Si_Se point defect in suspended monolayer 1T-PtSe2 by r2SCAN+rVV10 (remark: not checked against measurements) -> formation energy when neutral (from diamond-structure Si and solid Se) 1.02 eV
gaseous BMe2(NH3), name: amminedimethylboron by ωB97M-V//ωB97X-D3(BJ) -> energy change of the cation on relaxation from the neutral geometry -0.93 eV
elementary step HCOO* + * → CO2* + H* on Ru(10-15) by rev-vdW-DF2 -> breaking C-H bond distance at the TS 1.54 Å, ν_imag of the transition state (magnitude, slab frozen) 673 cm⁻¹, net adsorbate charge at the transition state from Bader analysis -0.86 e, ZPVE correction to the forward barrier height -0.18 eV
amorphous Ta2O5 with 4.7 OH per nm², reaction O-H* + HfCl4 → O-HfCl3* + HCl at a full inhibitor layer of acetylacetone (enol) (bound by Hacac + OH* → C5H7O2* + H2O; 3.1 per nm²), less one molecule per cell,, 1.27 nm² cell, gas at 10 Pa by transition-state theory on r2SCAN+rVV10 (remark: not checked against measurements; from a constrained structure, not a true saddle; one patch of a glass that a learned potential made; the slab has a lower form; with estimated vibrations) -> log₁₀ of the net reaction rate per surface site (s⁻¹) at 150 °C, side reactions ignored 2.6, log₁₀ of the net reaction rate per surface site (s⁻¹) at 250 °C, side reactions ignored 4.0, log₁₀ of the net reaction rate per surface site (s⁻¹) at 350 °C, side reactions ignored 4.1
gas-phase reaction MoO2Cl2 → MoOCl2 + O by CCSD(T)//PBE0-D3(BJ) (remark: not checked against measurements) -> enthalpy change for the reaction at 298 K 589.6 kJ mol⁻¹
H-terminated 4H-SiC(0001) (one H per surface Si), surface Si atom (bonded to 3 C, and to F of the adsorbate; 0.1 Å below the adsorbate-free surface's top heavy atom) beside reacted XeF2 (split into Xe (with no bond to the surface), HF (with H from the slab, with no bond to the surface) and F (on Si)), 1.02 nm⁻² coverage by r2SCAN ΔSCF on r2SCAN+rVV10 geometries (remark: its lab check passed, but had no case like this; other products may be lower) -> Si 2p3/2 BE (vs. E_vac of the adsorbate-free surface, one-point calibration to experiment) 106.45 eV, Si 2p3/2 BE shift from the substrate signal 0.82 eV, Si 2p3/2 XPS shift due to initial-state effects, measured from the substrate's own peak 0.42 eV, final-state (screening) contribution to the Si 2p3/2 binding energy shift from the substrate line 0.40 eV
freestanding HfO2 membrane with (100) faces and 6 cation layers, derived from the monoclinic P21/c polymorph, O → NH substitution, 1 per 27 Å² on each side by r2SCAN+rVV10 (remark: not checked against measurements; sensitive to the arrangement of H; the k-mesh can miss a band edge) -> electron affinity E_vac − EC (bulk EC, avg. of both faces) 1.80 eV
the aqueous cleavage of the Si-C bond of Si(OH)3-CH3 (a cluster model of a low-k organosilicate) by OH⁻, 3 further explicit waters, etchant at 1 mol/L, associative path by DLPNO-CCSD(T)/CBS//B3LYP-D4 plus ωB97M-V/SMD solvation (remark: this method missed its lab check) -> ΔG‡(25 °C, largest rise from reactants or any earlier minimum) 124.9 kJ mol⁻¹, per-bond log10 TST rate (rate in s⁻¹) for 1 M etchant at T = 25 °C -9.1
O3 on β-Si3N4(0001) with 6.0 F and 6.0 NH per nm², coverage 0.67 × 10¹⁴ cm⁻², molecular state by r2SCAN+rVV10 (remark: not checked against measurements; the gap nearly closes, so it's sensitive to the cell and method) -> E_ads (negative for stable adsorption) -0.35 eV
amorphous indium gallium zinc oxide with an atomic ratio of In:Ga:Zn = 5:1:3, O atom (bonded to 4 In at 2.13 to 2.30 Å), melt-quench model no. 2, without defects by HSE06 on r2SCAN geometries (remark: such values missed their lab check; a learned potential made the glass) -> NQCC C_Q for ¹⁷O -2.94 MHz
amorphous indium gallium zinc oxide with an atomic ratio of In:Ga:Zn = 2:1:3, O atom (bonded to 1 In, 1 Ga and 2 Zn; 3.06 Å from the defect) at interstitial H (charge -1; as H on metal; nearest metals Zn at 1.6 Å, Zn at 1.9 Å, Zn at 2.8 Å, Zn at 3.0 Å and In at 3.1 Å) by LAK on r2SCAN geometries (remark: such values missed their lab check; a learned potential made the glass; the structure isn't a minimum in HSE06; usually not the lowest form at this charge) -> NQCC C_Q for ¹⁷O -2.46 MHz
4H-SiC (P63mc) with a substitutional Te concentration of 1.0×10²¹/cm³ (2.08% of C lattice sites), periodic array of neutral dopants, site beside 4 Si (hexagonal), at the undoped r2SCAN lattice, site symmetry m, no spin-orbit coupling by LAK on r2SCAN geometries (remark: not checked against measurements; another form is close in energy, and other methods may prefer it) -> doping-induced shift of the lowest VBM-derived level -0.384 eV, share of the valence-band-edge spectral weight in the lowest split level 14 %, doping-induced shift of the second-lowest sublevel of the split valence band edge 0.061 eV, spectral weight of the second-lowest sublevel of the split valence band edge 45 %, shift on doping of the third-lowest level into which the valence band edge splits 0.230 eV, spectral weight of the third-lowest level into which the valence band edge splits 31 %
Rh2Si [No. 62], rhodium interstitial (Rh_i), lowest-energy non-dumbbell interstitial found, in an open site by r2SCAN + dilute-defect thermodynamics (remark: not checked against measurements) -> apparent defect formation energy at 300 °C, stoichiometric composition 4.14 eV, effective formation energy at 300 °C with 0.2 at.% excess Rh 3.66 eV, effective formation energy at 300 °C with 0.2 at.% excess Si 5.05 eV
CHCCHCCH* → CHCCH* + CHC* on Si-terminated PtSi(011) (b < a < c) by optB88-vdW//rev-vdW-DF2 (remark: the same calculation in rev-vdW-DF2 missed its lab check; a much lower path may exist) -> ETS − EIS, with the adsorbed reactant as initial state 2.24 eV
diamond-cubic Ge [Fd-3m], C on Ge's site next to interstitial H, at the measured lattice, charge -1, C3v symmetry, local vibrational mode: the highest of 4, mainly a stretch of C-H by r²SCAN -> anharmonic fundamental wavenumber without mode coupling 2761 cm⁻¹, anharmonic first-overtone frequency 5367 cm⁻¹, anharmonically corrected fundamental band position after H-to-D exchange 2054 cm⁻¹, anharmonic isotopic frequency ratio ν_H/νD 1.344, (ν_anh − ν_harm)/ν_harm -5.2 %
a free-standing (111) film of 5 cation layers cut from polar orthorhombic (Pca21) Hf0.5Zr0.5O2, polar axis c, Hf and Zr in alternate planes, 1×2 cell, with 1 × (F⁻ added on the positive face and O replaced by F on the negative face) per 91 Å² cell by r2SCAN+rVV10 (remark: not checked against measurements) -> ⟨q_Bader⟩ of cations in cation layer 1 (numbered from the surface that P points to) 2.65 e, ⟨q_Bader⟩ of cations in cation layer 2 (numbered from the surface that P points to) 2.67 e, ⟨q_Bader⟩ of cations in cation layer 3 (numbered from the surface that P points to) 2.68 e, ⟨q_Bader⟩ of cations in cation layer 4 (numbered from the surface that P points to) 2.68 e, ⟨q_Bader⟩ of cations in cation layer 5 (numbered from the surface that P points to) 2.65 e
O vacancy near the interface of SiO2 on the (0001) and (000-1) faces of 4H-SiC, 3.4 Å deep in amorphous SiO2 measured from interface 1, SiO2 on the (0001) Si face of 4H-SiC, site bonded to 2 Si atoms by HSE06 (remark: one site in one model; a metastable level; this method missed its lab check; includes rebonding) -> total mass-weighted displacement, +1/0 10.9 amu^½ Å
clean Mo(110) surface, In atom (bonded to 3 C, and to 3 Mo of the surface) of intact adsorbed InMe3, 0.89 nm⁻² coverage by RPBE ΔSCF on r2SCAN+rVV10 geometries (remark: not checked against measurements; partly dissociated, with a bond stretched by over 18%; at best metastable, as a reacted form is lower) -> core-level In 3d5/2 binding-energy shift (relative to In bonded to 3 C in gaseous InMe3, after adding the adsorbate-free surface's work function) -2.42 eV
the reaction CH3NHCH2CH2N(CH3)CH3* → CH3N(CH3)CH2CH2NCH3* + H* on Ni/Si-terminated NiSi(111) by optB88-vdW//rev-vdW-DF2 (remark: the same calculation in rev-vdW-DF2 missed its lab check) -> ETS − EIS, with the adsorbed reactant as initial state 0.66 eV, ETS relative to the gas-phase reactant -1.24 eV
the aqueous cleavage of the Si-Si bond of SiH(OSiH3)2-SiH3 (a cluster model of silicon's native oxide) by HF2⁻, 3 further explicit waters, etchant at 1 mol/L, associative path by PBE0-D3(BJ)/SMD//B3LYP-D4 (remark: this method missed its lab check; no saddle was found, so a constrained structure stands in for it) -> Gibbs free energy difference ΔG at 25 °C of transition state 1 (Si-F formation accompanied by H transfer) with respect to the sum of the isolated reactants 55.0 kJ mol⁻¹, ΔG‡ of TS2 (Si–Si scission, 25 °C) measured from the separated reactants 66.1 kJ mol⁻¹
Nb [No. 229], free-standing (100) slab, 1.16 nm thick,, 7-atomic-layer film with current flowing along [011] at 300 K by PBEsol on rescaled r2SCAN geometries (remark: not checked against measurements) -> conductance per unit width in the ballistic limit (Fermi energy shifted by -0.2 eV) 17.8 G₀/nm, conductance per unit width in the ballistic limit (Fermi energy shifted by -0.1 eV) 18.7 G₀/nm, conductance per unit width in the ballistic limit (Fermi energy shifted by +0.1 eV) 14.8 G₀/nm, conductance per unit width in the ballistic limit (Fermi energy shifted by +0.2 eV) 14.9 G₀/nm
gas-phase dissociation AlMe2(NHMe) → AlMe(NHMe) + CH3 by CCSD(T)//ωB97X-D3(BJ) (remark: not checked against measurements) -> bond strength (BDE, 0 K) 3.57 eV
wurtzite BeO, phosphorus-on-beryllium substitution (PBe) by r2SCAN with HSE06 band edges (remark: an unsure finite-size correction; such peaks were too low in GaN) -> PL band maximum ħω_max for radiative capture of a VBM hole in charge state +2 1.79 eV
silicon-rich hydrogenated amorphous silicon nitride (SiN:H) with 13% H (modelled as Si52N56H16), reaction Si-Si + HF → Si-F + H-Si of one molecule with one Si-Si bond, at one 2.6 Å bond picked for a low transition state, with the attacked Si bonded to 2 N and 2 Si, and the leaving Si to 1 N and 3 Si at angles of 109°, 112° and 126° to the bond by rev-vdW-DF2 on r2SCAN+rVV10 geometries (remark: barely checked against measurements; the glass is a bond-switching model; probably about 0.2 eV too low, to judge by coupled cluster on molecules) -> transition-state energy relative to the gas-phase molecule and pristine glass 0.34 eV, reaction barrier measured from the molecule's most stable state beside the bond 1.01 eV
Ti2N [P42/mnm], O migration by the interstitial mechanism by RPBE on rescaled r2SCAN geometries (remark: not checked against measurements) -> migration energy Em along [001] excluding zero-point energy 0.43 eV, activation energy for migration parallel to [001] including r2SCAN zero-point energy 0.42 eV
Sb substituting for Si at the metastable form of the coincidence interface of Si-terminated NiSi2(111) with O-terminated α-quartz SiO2(0001), one solute per 0.88 nm² of interface, lattice-matched at 7:4 surface cells with a 19.1° twist, mismatch strain of 2.4% and 2.4% taken up by SiO2 by RPBE (remark: the same calculation in r2SCAN missed its lab check; an idealized interface, with no sites tried inside the SiO2; the partner has distorted; the clean interface may be only metastable; the fracture surfaces are metastable; the conductor would break within itself first; the bare oxygen-rich face may have a lower form) -> Δ(2γ_int) per solute atom in the Rice-Wang model, solute on the NiSi2 fracture surface (negative = embrittling) -0.71 eV
anation of [Au(H2O)4]³⁺ by C3H3N2⁻ in aqueous medium to yield [Au(C3H4N2)(OH)(H2O)2]²⁺ and H2O, ligand, in any protonation state: pyrazole by ωB97M-V/SMD//B3LYP-D4 with no outer waters (remark: this method missed its lab check; the method's mean absolute error on like measurements is 8.1 log units) -> log10 K_assoc at T = 25 °C 52.0, standard reaction Gibbs energy at 25 °C -296.9 kJ mol⁻¹
SrPtGe3 [No. 107] by r²SCAN -> length of lattice vector a 4.508 Å, cell parameter along the c axis 10.133 Å; vs experimental value: a = 4.486, c = 10.136 Å (X-ray powder diffraction)
bare α-quartz SiO2(0001), closed by siloxane bridges, recoil ejection of Si from the surface, kick along the outward normal to the Si atom, which has 4 Si-O bonds to the surface and lies 0.63 Å below the highest atom, 1.44 nm² cell at 0 K, one trajectory after a recoil of 26.31 eV by r2SCAN molecular dynamics -> local magnetic moment in the atomic spheres of the Si at 4.09 fs 0.00 μB, local magnetic moment in the atomic spheres of the Si at 8.5 fs 0.19 μB, local magnetic moment in the atomic spheres of the Si at 12.36 fs 0.29 μB, local magnetic moment in the atomic spheres of the Si at 17.46 fs 0.02 μB, local magnetic moment in the atomic spheres of the Si at 23.36 fs 0.02 μB, local magnetic moment in the atomic spheres of the Si at 29.18 fs 0.07 μB
alpha-Ti [P63/mmc], Ag on Ti's site by PBEsol (remark: this method missed its lab check) -> formation energy change ΔE_form for a -1.5% hydrostatic change in cell volume -6 meV, formation energy change ΔE_form for a +1.5% hydrostatic change in cell volume 7 meV, ΔEf at -2% biaxial strain in the (001) plane -45 meV, ΔEf at +2% biaxial strain in the (001) plane 46 meV, change in defect formation energy at -1% strain under uniaxial stress along [100] -7 meV, change in defect formation energy at +1% strain under uniaxial stress along [100] 8 meV
gas-phase reaction SiMeCl3 + NH3 → SiMeCl2(NH2) + HCl by r2SCAN-D4//PBE0-D3(BJ) -> ΔH(298 K) of reaction 28.2 kJ mol⁻¹
amorphous indium gallium zinc oxide with an atomic ratio of In:Ga:Zn = 2:2:1, O atom (bonded to 2 In and 1 Ga at 1.79 to 2.27 Å), melt-quench model no. 4, without defects by r²SCAN (remark: such values missed their lab check; a learned potential made the glass; the sign means little, as η is near 1) -> NQCC C_Q for ¹⁷O -4.42 MHz, asymmetry ηQ of the quadrupole coupling tensor 1